Calculated properties

formula	symmetry	system	functional	remark	maximum zone-center phonon frequency (no LO-TO splitting) [cm^-1]	measured
Sn2GeSi	No. 115	-0.5% biaxial strain parallel to (001)	GFN1-xTB (tight binding)	without LO-TO splitting	340	-
ScLuBiAlO6	No. 146	constrained to the ScGaBiAlO6 lattice	SevenNet-l3i5 (machine-learned potential)	without LO-TO splitting	771	-
Cd5HgS5Se	P3m1	-	Stillinger-Weber (force field)	without LO-TO splitting	377	-
CdZn3SeTe3	No. 123	-	PET-OMat-S (machine-learned potential)	without LO-TO splitting	148	-
CdHgSTe	No. 156	-1.5% biaxial strain parallel to (0001)	SevenNet-l3i5 (machine-learned potential)	without LO-TO splitting	246	-
HfTiB2	R-3m	-	PET-OMAD-S (machine-learned potential)	without LO-TO splitting	525	-
Mg4OSe3	No. 160	-	MACE-MPA-0 (machine-learned potential)	without LO-TO splitting	533	-
In2GaPAs2	Cm	+1% biaxial strain in the (001) plane	PBEsol	without LO-TO splitting	333	-
MgZn	P-6m2	-	PBEsol	without LO-TO splitting	302	-
SrReH9	P63/mmc	-	PET-OMat-S+D3(BJ) (machine-learned potential)	without LO-TO splitting	2145	-
hexagonal La2O2S	-	+2.25% shear deformation between [11-20] and [1-100]	PBE	without LO-TO splitting	393	-
Zr2TaNbN4	No. 187	-	PBEsol	without LO-TO splitting	664	-
L10 PtPd	-	+1.5% biaxial strain parallel to (001)	EAM (force field)	without LO-TO splitting	191	-
ZnTe	No. 186	-	PBEsol	without LO-TO splitting	198	ZnTe (zinc blende, F-43m): highest zone-centre phonon 177 cm⁻¹ (single crystal, 300 K, off-resonance Raman)
ZrAgZnC2	No. 119	under 3 GPa pressure	MACE-MPA-0 (machine-learned potential)	without LO-TO splitting	520	-
HfTiZr2O8	No. 121	+1.5% biaxial strain parallel to (001)	r²SCAN	without LO-TO splitting	731	-